tetragonal Mo3Nb2 in I4/mmm was studied in PBEsol, where its volume equals 16.1 Å3/atom.
Rb2Na2SeTe in P4mm was studied in LDA, where its volume equals 31.5 Å3/atom.
cubic ZnCuGe in F-43m was studied in rev-vdW-DF2, where its volume equals 16.4 Å3/atom.
orthorhombic TaLaO4 was studied in LDA, where its volume equals 13.2 Å3/atom. When TaLaO4 (Cmc21) is measured, the volume is 13.70 Å³/atom (diffraction).
CdZn2HgSTe3 in Amm2 was studied in PBEsol, where its volume equals 28.6 Å3/atom.
rhombohedral Cd5SSe3Te in R3m was studied in HSE06, where its volume equals 29.4 Å3/atom.
AlSb in P42/mnm was studied in HSE06, where its volume equals 30.9 Å3/atom. Measurements on AlSb (F-43m) find a volume of 28.86 Å³/atom (diffraction).
Within rVV10, Mo2SSeTe2 in R3m is found to have a volume of 22.9 Å3/atom.
Na3SbS2Se2 in Fmm2 was studied in r2SCAN+D3(BJ)-ATM, where its volume equals 24.3 Å3/atom.
orthorhombic Al2NiRh in Cmmm was studied in PBEsol, where its volume equals 12.6 Å3/atom.
Within PET-OMat-S (machine-learned potential), Ca2RhPt3 in R-3m is found to have a volume of 18.7 Å3/atom.
Within LDA, tetragonal Ru2SrP2 in I4/mmm is found to have a volume of 17.4 Å3/atom.